Simulation summary

Crystal; Space group; Case; Method; Remark; Result; measured
tetragonal Al4FeSc2Si2; I4/mmm; -; r2SCAN; -; "density 3.45 g/cm³; energy above competing phases 30 meV/atom; cohesive energy 4.53 eV/atom; states at Fermi level 0.39 per eV per atom"; -
monoclinic ZnAg2Br2Cl2; C2; -; DD-r2SCANH with spin-orbit coupling; -; theoretical band gap 4.54 eV; -
orthorhombic Mn2VB4; Immm; -; r2SCAN; -; bulk modulus 257 GPa; -
Cu2O; Pn-3m; temperature: 300; Boltzmann equation in PET-MAD, on a structure that the potential relaxed and DFT didn't; -; "mean lattice thermal conductivity at 300 K by the Boltzmann equation in a learned potential 4.37 W/(m K); lattice thermal conductivity in its best direction at 300 K by the Boltzmann equation in a learned potential 4.37 W/(m K); lattice thermal conductivity in its worst direction at 300 K by the Boltzmann equation in a learned potential 4.37 W/(m K); ratio of the best direction's lattice thermal conductivity to the worst's at 300 K by the Boltzmann equation in a learned potential 1.00; mean lattice thermal conductivity with one isotope of each element at 300 K by the Boltzmann equation in a learned potential 4.43 W/(m K); mean width of the phonons, as a share of their frequency, at 300 K by the Boltzmann equation in a learned potential 4.12 %"; thermal conductivity = 0.0544 W/(cm K) (296.6 K, 99.9% pure, crystals with polycrystalline interface)
cubic Cd2Pd6B; Fm-3m; -; r2SCAN; -; "density 10.74 g/cm³; energy above competing phases -88 meV/atom; cohesive energy 4.09 eV/atom; states at Fermi level 0.28 per eV per atom"; -
cubic AlPu3; Pm-3m; -; r2SCAN; -; volume 25.1 Å³ per atom; -
orthorhombic BeLiRbTe2; Cmme; gap: HSE06, wavelength: 589, thickness: 500; r2SCAN+rVV10 with independent particles and HSE06's gap, where absorption reaches 1 per μm; by direct transitions alone, 0.62 eV above the indirect gap; photon energy at which absorption reaches 1 per μm 3.75 eV; -
ZrFe4Al; F-43m; -; r2SCAN; -; "mean ε2 of the transitions between bands from 800 to 2500 nm 50.5; mean absorption of a small sphere in water from 700 to 1350 nm 4.5 μm² per μm³; mean absorption of a small sphere in water from 400 to 700 nm 13.9 μm² per μm³"; -
tetragonal GaInCuAgTe4; I-4; -; perturbation theory (r2SCAN); -; electronic permittivity, as AMSET was given it 11.0; -
Mn7(PO4)6; P-1; -; r2SCAN+U; -; "density 3.69 g/cm³; energy above competing phases 5 meV/atom"; -
orthorhombic InO2H; Pmn2_1; -; r2SCAN; -; "density 6.12 g/cm³; energy above competing phases -3 meV/atom; cohesive energy 4.18 eV/atom"; density = 6.25 g/cm³ (X-ray density)
Sr5As3Cl; P63/mcm; -; r2SCAN+rVV10; -; "density 4.50 g/cm³; energy above competing phases -4 meV/atom; cohesive energy 3.91 eV/atom"; -
NiRhSn4; P4/mmm; -; G0W0@r2SCAN; -; "lifetime of electrons at 2 eV by G0W0 10.0 fs; inelastic mean free path of electrons at 2 eV by G0W0 8.8 nm; inelastic mean free path of electrons at 5 eV by G0W0 3.1 nm; lifetime of holes at 2 eV by G0W0 9.8 fs; inelastic mean free path of holes at 2 eV by G0W0 2.0 nm"; -
distorted infinite-layer FeCaO2; -; -; r2SCAN; -; "density 4.26 g/cm³; energy above competing phases 75 meV/atom; cohesive energy 5.39 eV/atom"; -
monoclinic SnLi2Se3; Cc; -; r2SCAN; -; volume 25.8 Å³ per atom; volume = 25.08 Å³/atom (173 K, diffraction)
rhombohedral NbNaN2; R-3m; -; r2SCAN; -; volume 12.0 Å³ per atom; -
MnCrF5; C2/c; -; HSE06; -; volume 13.1 Å³ per atom; volume = 13.26 Å³/atom (diffraction)
orthorhombic CoFeZr; Imma; -; r2SCAN; -; "density 7.90 g/cm³; energy above competing phases 48 meV/atom; cohesive energy 5.22 eV/atom; states at Fermi level 0.73 per eV per atom"; -
cubic Zn4Ni; P2_13; spin-orbit: if heavy; r2SCAN; -; "phonon-limited resistivity at 300 K along the best direction in r2SCAN, with any correction for spin-orbit coupling 14.32 μΩ cm; ratio of the highest to the lowest resistivity by direction in r2SCAN, with any correction for spin-orbit coupling 1.00; phonon-limited resistivity at 77 K by Ziman's formula in r2SCAN, with any correction for spin-orbit coupling 2.48 μΩ cm; rise of the phonon-limited resistivity with temperature at 300 K in r2SCAN, with any correction for spin-orbit coupling 0.355 % per K; Drude lifetime of the electrons at 300 K in r2SCAN, with any correction for spin-orbit coupling 16.8 fs; plasma energy in r2SCAN, with any correction for spin-orbit coupling 4.51 eV"; -
orthorhombic CuPS; Pnma; -; r2SCAN+rVV10; -; volume 17.1 Å³ per atom; -
B3 CaTe; -; -; r2SCAN+rVV10; -; volume 43.7 Å³ per atom; CaTe (Fm-3m): volume = 31.93 Å³/atom (diffraction)
monoclinic MgBiO3; P2_1/c; (010) surface plane; r2SCAN; -; ionization potential 6.40 eV; -
orthorhombic MoYN3; Pna2_1; -; r2SCAN+rVV10; -; "shear modulus 78 GPa; Young's modulus 205 GPa"; -
hexagonal GaRa3; P6_3/m; -; r2SCAN; -; volume 50.2 Å³ per atom; -
MgFeC2; Amm2; -; r2SCAN; -; "density 4.09 g/cm³; energy above competing phases 250 meV/atom; cohesive energy 5.15 eV/atom"; -
cubic SiAs4Se8; F-43m; -; Meep, on r2SCAN+rVV10 with the gap of HSE06; -; "wire-grid extinction ratio at 193 nm 14.2 dB; wire-grid transmittance at 193 nm 28 %"; -
cubic ZnNbTi2; Fm-3m; -; r2SCAN+rVV10, with independent particles; -; "film's extinction coefficient k at 193 nm 1.84; film's refractive index n at 193 nm 1.19; thickness for an optical density of 3 at 193 nm 60 nm"; -
Ba2Zn2Sb2O; P63/mmc; -; r2SCAN; -; "density 5.95 g/cm³; energy above competing phases -58 meV/atom; cohesive energy 3.47 eV/atom"; -
tetragonal Ga2ZnGeN4; I-42m; -; r2SCAN; -; theoretical least direct gap 2.04 eV; Ga2ZnGeN4 (alloy, P63mc): band gap = 3.02 eV
monoclinic Al2Lu4O9; P2_1/c; -; r2SCAN; -; volume 12.9 Å³ per atom; -
Cu2HgGeTe3S; Cm; -; HSE06; -; theoretical band gap 0.49 eV; -
wurtzite MgSe; P63mc; -; r2SCAN+rVV10 with the gap of HSE06, with independent particles; -; highest principal refractive index at 1550 nm 2.11; -